When CsPbBr2Cl [P4/mmm] (+2% biaxial strain in the (110) plane, other dimensions held) is calculated with DFT-LDA, the nearest-neighbor distance averaged over all atoms is 3.106 Å, the shortest bond length from Cs to its first coordination sphere is 4.057 Å and the d_max from Cs to its first coordination shell is 4.178 Å.
When In5Al3P4As4 [Cm] is calculated with PBE+D3(BJ), the directionally averaged hole effective mass (harmonic mean) is 0.146 m₀.
When ScN [P63mc] (on the lattice of InN) is calculated with PET-MAD-S 1.6 (machine-learned potential), the elastic modulus C44 is 54.87 GPa, the VRH Poisson's ratio is 0.290, the longitudinal wave velocity of the polycrystalline aggregate is 7.187 km/s, the S-wave velocity of the polycrystalline material is 3.911 km/s and the Debye temperature (elastic) is 520.4 K. Measurements on unstrained ScN (Fm-3m) find a Debye temperature of 721 K.
When Fe7Ni [P-6m2] (-2% uniaxial strain along [0001]) is calculated with GGA-PBEsol, the mean atomic volume is 10 Å³/atom.
When CuGaI4 [P2/m] is calculated with PBE+D3(BJ), the mean atomic volume is 30 Å³/atom. In the lab, CuGaI4 (I-4) shows a volume of 35.91 Å³/atom (diffraction).
We ran GGA-PBE on TaMoTe4 [P-6m2] (+2.4% biaxial strain in the (0001) plane, other dimensions held) and found that its average DOS within approximately ±0.2 eV of the Fermi level is 0.522 states/eV per atom.
When a sheet of GaTe (+6% biaxial strain in its plane) is calculated with WC, the ionization potential is 5.2 eV.
When a sheet of HfSnSSe3 (+1.5% biaxial strain in its plane) is calculated with r²SCAN, the ionization potential is 6.4 eV.
We ran DFT-LDA on Cd2SeTe [P3m1] (at 4 GPa) and found that its a-axis lattice constant is 4.295 Å, its unit-cell edge length c is 7.062 Å, its density ρ is 6.349 g/cc, its nearest-neighbor distance averaged over all atoms is 2.597 Å, its shortest bond length from Te to its first coordination sphere is 2.691 Å and its d_max from Te to its first coordination shell is 2.721 Å.
When Y2NiAlO6 [R-3] (+1% biaxial strain in the (0001) plane) is calculated with SevenNet-0 (machine-learned potential), the mean atomic volume is 11 Å³/atom.
When InGaNAs [Pmm2] is calculated with optB88-vdW, the calculated energy band gap is 0.0 eV.
We ran PET-OMAD-S+D3(BJ) (machine-learned potential) on LiCuS2 [Pnnm] and found that its mean atomic volume is 15 Å³/atom.
We ran GGA-PBE on Lu4Co7Ge6 [Im-3m] and found that its ΔEf is -0.6 eV per atom.
We ran GLLB-SC on Ga2PAs [Pm] (+2.4% biaxial strain in the (010) plane) (remark: doubtful) and found that its me* is 0.18 m₀.
We ran DFT-LDA on wurtzite SiGe [P63mc] (remark: doubtful: it includes the strain energy of another functional's geometry) and found that its E − E(P3m1) is 1.08 meV/atom.
We ran GGA-PBEsol on AlAs (+1.5% uniaxial strain along [111]) and found that its a-axis lattice constant is 5.698 Å, its density ρ is 3.659 g/cc, its nearest-neighbor distance averaged over all atoms is 2.463 Å, its shortest bond length from As to its first coordination sphere is 2.463 Å, its d_max from As to its first coordination shell is 2.480 Å and its average lateral strain is -0.309 %. As measured, unstrained AlAs (F-43m) has a density of 3.7 g/cm³. As measured, unstrained AlAs (zincblende, F-43m) has a = 5.66 Å (291 K).
When Cr2Ni3B6 [Amm2] is calculated with GGA-PBE, the mean atomic volume is 8 Å³/atom.
When Ti2Mo9Cu [C2/m] (+2.25% shear strain between [100] and [001]) is calculated with GGA-PBEsol, the nearest-neighbor distance averaged over all atoms is 2.651 Å, the shortest bond length from Ti to its first coordination sphere is 2.639 Å and the d_max from Ti to its first coordination shell is 3.197 Å.
We ran GGA-PBEsol on W2MoO9 [Cmmm] (remark: doubtful: the gap is so narrow that the bands may be inverted) and found that its directionally averaged hole effective mass (harmonic mean) is 1.843 m₀.
When CeAuSn [P63mc] is calculated with GGA-PBEsol, the ΔEf is -0.7 eV per atom.
When Ba2ZrTiO6 [Amm2] (+3% biaxial strain in the (001) plane, other dimensions held) is calculated with HSE, the calculated direct gap Eg,dir is 4.619 eV.
We ran GGA-PBE on ZnSn4S5 [I4/mmm] and found that its ΔEf is -0.4 eV per atom.
When NiAs-type CuSn is calculated with GGA-PBE, the average DOS within approximately ±0.2 eV of the Fermi level is 0.333 states/eV per atom and the average electron speed at the Fermi level is 11.05 10⁵ m/s.
When Ga2AlPAs2 [P3m1] (-0.5% biaxial strain in the (0001) plane) is calculated with GGA-PBE, the lowest q = 0 optical phonon frequency ν_opt (minus sign if imaginary) is 60.01 cm⁻¹.
When SnWO5 [I4mm] (at 12 GPa) is calculated with GGA-PBE, the relative volume variation is -11.07 %.
We ran PBE+D3(BJ) on In2AlAs3 [I-4m2] and found that its calculated direct gap Eg,dir is 0.340 eV.
When MgZnHf2O6 [R3] is calculated with HSE06@PBE, the calculated energy band gap is 5.7 eV.
When AlB2P2Sb [P3m1] (on the lattice of AlB2P2As) is calculated with GGA-PBE, the GH is 66.71 GPa, the isotropic Young's modulus in the Voigt–Reuss–Hill (VRH) scheme is 173.7 GPa, the elastic modulus C11 is 230.8 GPa, the elastic modulus C12 is 89.36 GPa, the elastic modulus C13 is 93.74 GPa and the elastic modulus C33 is 312.9 GPa.
We ran PET-OMat-S (machine-learned potential) on β-SbO2 [C2/c] (+1.6% uniaxial strain along [001], other dimensions held) and found that its energy relative to the unstrained structure is 2.061 meV/atom and its longitudinal stress in uniaxial tension (+) or compression (−) is 3.034 GPa.
When YGaAlN3 [P3m1] is calculated with GGA-PBE, the calculated direct gap Eg,dir is 1.936 eV.
When HfTiB2 [Pmc21] is calculated with GGA-PBEsol, the d_max from Hf to its first coordination shell is 2.594 Å.
When FeAu7 [I4/mmm] (+2% uniaxial strain along [110], other dimensions held) is calculated with GGA-PBEsol, the nearest-neighbor distance averaged over all atoms is 2.862 Å, the shortest bond length from Fe to its first coordination sphere is 2.862 Å and the d_max from Fe to its first coordination shell is 2.891 Å.